PET-OMat-S (machine-learned potential) predicts that cubic LiIn (space group Pm-3m, No. 221) has a volume of 19.8 Å³ per atom. Measurements on LiIn (Fd-3m) find a volume of 19.53 Å³/atom (diffraction).

PBEsol gives orthorhombic Ga2BP3 (space group Imm2, No. 44) (+1.5% biaxial strain in the (001) plane) a volume of 17.2 Å³ per atom.

PBEsol gives cubic RuGe (space group F-43m, No. 216) a volume of 19.9 Å³ per atom.

PET-OMat-S (machine-learned potential) gives orthorhombic Al4PAs2Sb (space group Amm2, No. 38) a volume of 24.4 Å³ per atom.

PBE predicts that orthorhombic HoFeGe (space group Pnma, No. 62) has a volume of 17.9 Å³ per atom.

PBE predicts that ZrNbN2 (space group P-6m2) (+2.4% uniaxial strain along [11-20]) has a volume of 11.5 Å³ per atom.

PBE predicts that rock-salt MgSe (space group Fm-3m) has a volume of 20.8 Å³ per atom.

PBE+U gives Eu3Zn6Ge2 (space group Im-3m) a volume of 21.4 Å³ per atom.

PBEsol predicts that La2ReO5 (space group I4/m) has a volume of 14.7 Å³ per atom.

PBE predicts that NbRu2Al (space group Fm-3m) has a volume of 14.8 Å³ per atom. In experiments on it, the volume is 14.43 Å³/atom (diffraction).

PBEsol predicts that tetragonal NbZrSi2O8 (space group I-4m2, No. 119) (+1.2% uniaxial strain along [001]) has a volume of 10.8 Å³ per atom.

r2SCAN gives hexagonal close-packed zirconium a volume of 23.5 Å³ per atom. In the lab, it shows a volume of 23.28 Å³/atom (diffraction).

PBE+U gives orthorhombic YBiMn2O7 (space group Imma, No. 74) a volume of 11.9 Å³ per atom.

PBE gives rhombohedral Ni6MnO8 (space group R-3m, No. 166) a volume of 9.6 Å³ per atom. When Ni6MnO8 (Fm-3m) is measured, the volume is 9.60 Å³/atom (diffraction).

MACE-MPA-0 (machine-learned potential) predicts that monoclinic Ag3Cu3Sn2 (space group Pm, No. 6) (+2% biaxial strain in the (100) plane) has a volume of 17.2 Å³ per atom.

SevenNet-l3i5 (machine-learned potential) gives rhombohedral zinc silicon nitride (ZnSiN2) (space group R3m, No. 160) a volume of 10.7 Å³ per atom.

CHGNet 0.3.0 (machine-learned potential) gives cubic Si4GeC3 (space group P-43m, No. 215) a volume of 12.7 Å³ per atom.

PET-MAD-S 1.6 (machine-learned potential) predicts that rocksalt indium phosphide (space group Fm-3m, No. 225) has a volume of 20.7 Å³ per atom. In experiments on InP (F-43m), the volume is 25.03 Å³/atom (diffraction).

revTPSS gives trigonal RbLiSO (space group P3m1, No. 156) a volume of 23.2 Å³ per atom.

PBEsol predicts that monoclinic Al12P6BiSb4As (space group Cm, No. 8) has a volume of 24.3 Å³ per atom.

MACE-MPA-0 (machine-learned potential) gives trigonal MoNi2Si6 (space group P-3m1, No. 164) (at 5 GPa) (remark: doubtful: it relaxed to a cell whose proportions differ from the given one's by over 8%) a volume of 13.6 Å³ per atom.

PBEsol gives cubic TiNbAl2 (space group Fm-3m, No. 225) a volume of 16.1 Å³ per atom.

PBE gives In3GaSbAs3 (space group Pm) (-2.25% biaxial strain in the (001) plane) a volume of 28.9 Å³ per atom.

PBE predicts that perovskite calcium manganite (space group Pnma, No. 62) (spins alternating (110) planes) has a volume of 10.5 Å³ per atom.

PET-OMAD-S (machine-learned potential) gives orthorhombic Pb3TiZr2O9 (space group Cmmm, No. 65) (at 12 GPa) a volume of 12.7 Å³ per atom.

MACE-MPA-0 (machine-learned potential) predicts that cubic cesium lead iodide (CsPbI3) (space group Pm-3m, No. 221) has a volume of 52.7 Å³ per atom. In the lab, CsPbI3 (Pnma) shows a volume of 44.51 Å³/atom (295 K, diffraction).

PET-OMAD-S+D3(BJ) (machine-learned potential) predicts that stannite-type Cu2HgSnSe4 has a volume of 23.3 Å³ per atom. When it is measured, the volume is 24.25 Å³/atom (diffraction).

LDA predicts that tetragonal GaAl2SbAs2 (space group I-4m2, No. 119) (at 6 GPa) has a volume of 22.5 Å³ per atom.

GFN1-xTB (tight binding) gives monoclinic Ga3AlN4 (space group Cm, No. 8) (-3% biaxial strain in the (010) plane) a volume of 12.3 Å³ per atom.

r2SCAN gives rhombohedral K2ClI (space group R-3m, No. 166) a volume of 37.4 Å³ per atom.

PW91 gives tetragonal HZO (HfZrO4) (space group P-4m2, No. 115) a volume of 11.5 Å³ per atom.

PBE predicts that orthorhombic Ni3Cu3Sn2 (space group Pmm2, No. 25) (+1.2% uniaxial strain along [001]) has a volume of 13.7 Å³ per atom.